Q: What does DFT (LDA) give for Ga3ZnNi4La2 (P-4m2, no. 115) (+2.4% uniaxial strain along [110])?
A: The density of states within about 0.2 eV of the Fermi level is 0.771 states/eV per atom.

Q: What does DFT (r2SCAN) give for Sr2Ba2Se3Te (Pmmm, no. 47) (-1% biaxial strain in the (001) plane)?
A: The volume is 35.4 Å³/atom.

Task: estimate the HSE12 result for Pb3STe2 (P3m1, no. 156).
Answer: theoretical smallest direct gap 1.303 eV

Task: estimate the HSEsol result for WTi8 (I4/mmm, no. 139).
Answer: volume 16.6 Å³/atom

Q: What does DFT (r2SCAN) give for VHfTi2N4 (R3m, no. 160)?
A: The theoretical band gap is 0.00 eV.

Task: estimate the PET-OMat-S (machine-learned potential) result for Sn2Cu3Pd3 (Pmmm, no. 47).
Answer: energy of formation -0.29 eV/atom

Task: estimate the mBEEF result for InSbO4 (Cmcm, no. 63).
Answer: volume 14.9 Å³/atom

Task: estimate the DFT (PBEsol) result for InBPSb (P3m1, no. 156) (-3.6% uniaxial strain along [1-100]).
Answer: theoretical band gap 0.00 eV

Q: What does DFT (r2SCAN) give for WPO4F (C2/c, no. 15) (+1% biaxial strain in the (001) plane)?
A: The theoretical band gap is 0.00 eV.

Task: estimate the hybrid DFT (HSE06) result for Zn2CrO4 (C2/c) (on the lattice of Zn2WO4).
Answer: net moment 0.29 μB/atom

Task: estimate the PBEsol+DMFT result for VRuCoAg (Pmmm).
Answer: theoretical band gap 0.00 eV

Q: What does DFT (PBEsol) give for Ni3Ta (Pmmn, no. 59) (+2% uniaxial strain along [100])?
A: The volume is 12.0 Å³/atom.
As measured, unstrained Ni3Ta (Pmmn) has a volume of 12.34 Å³/atom (diffraction).

Q: What does DFT (r2SCAN) give for Pb2HfBaO6 (P4mm, no. 99)?
A: The energy of formation is -2.37 eV/atom.

Task: estimate the WC result for Ga7P2Bi2Sb3 (R3m) (at 8 GPa).
Answer: theoretical band gap 0.00 eV

Task: estimate the r2SCAN+rVV10 result for Pb2TlF5 (I4/mmm, no. 139).
Answer: energy of formation -2.39 eV/atom

Task: estimate the DFT (PBEsol) result for cubic Si3N4 (+0.8% uniaxial strain along [110]).
Answer: hole mass (harmonic mean over directions) 0.758 m_e, energy relative to the unstrained cell 0.967 meV/atom and uniaxial stress, positive in tension 4.885 GPa

Q: What does SevenNet-l3i5+D3(BJ) (machine-learned potential) give for Na2H4InO4Br (P4/nmm, no. 129)?
A: The volume is 13.5 Å³/atom.

Q: What does DFT (r2SCAN) give for AuCs5O2Te (P4/mmm, no. 123) (+0.75% uniaxial strain along [001]) (remark: doubtful)?
A: The hole mass (harmonic mean over directions) is 1.904 m_e.

Q: What does DFT (r2SCAN) give for CrNb3C3 (R3m, no. 160)?
A: The energy of formation is -0.51 eV/atom.

Task: estimate the DFT (LDA) result for CdCoO2 (P4/nmm) (remark: not the ground state).
Answer: density of states within about 0.2 eV of the Fermi level 0.986 states/eV per atom, spin polarisation near the Fermi level -75.12 % and largest spin moment on one atom 2.522 μB

Q: What does DFT (r2SCAN) give for Sn4CdZnSr4O2S12 (P-4, no. 81)?
A: The energy of formation is -1.41 eV/atom.

Task: estimate the WC result for Al8GaInAs4P6 (Pm, no. 6) (-0.75% biaxial strain in the (001) plane).
Answer: hole mass (harmonic mean over directions) 0.287 m_e

Task: estimate the DFT (PBEsol) result for W2SrO6 (C2/m, no. 12).
Answer: reflectance at 589 nm 18.28 %, refractive index at 589 nm 2.239, extinction coefficient at 589 nm 0.684, refractive index at 193 nm 1.728 and extinction coefficient at 193 nm 0.744

Q: What does rVV10 give for PdFeSb (P4/nmm, no. 129)?
A: The volume is 17.6 Å³/atom.

Q: What does r2SCAN+rVV10 give for Al2Co5V (R-3m, no. 166) (remark: doubtful)?
A: The density of states within about 0.2 eV of the Fermi level is 0.662 states/eV per atom, the spin polarisation near the Fermi level is -8.04 % and the largest spin moment on one atom is 2.094 μB.

Task: estimate the r2SCAN0 result for CdCu2SiTe4 (Ama2, no. 40) (+6.75% shear strain between [100] and [010]).
Answer: theoretical band gap 1.99 eV

Q: What does PET-OMAD-S (machine-learned potential) give for tetragonal InAgS2 (+0.75% biaxial strain in the (001) plane)?
A: The energy relative to the unstrained cell is 0.341 meV/atom and the mean in-plane stress, positive in tension is 0.304 GPa.

Q: What does DFT (r2SCAN) give for ScLa5Sb6 (C2/m, no. 12)?
A: The volume is 33.7 Å³/atom.

Q: What does MACE-MPA-0 (machine-learned potential) give for LaScGeN2O2 (P3m1)?
A: The volume is 16.0 Å³/atom.

Q: What does DFT (r2SCAN) give for PdPt2Ta (Pmmn, no. 59)?
A: The density of states within about 0.2 eV of the Fermi level is 0.404 states/eV per atom.

Q: What does DFT (LDA) give for GeF4 (C2/c, no. 15)?
A: The mean electron mass is 0.64 m_e.

Q: What does DFT (r2SCAN) give for Cs2NiBr5 (P4/mmm)?
A: The net moment is 0.00 μB/atom.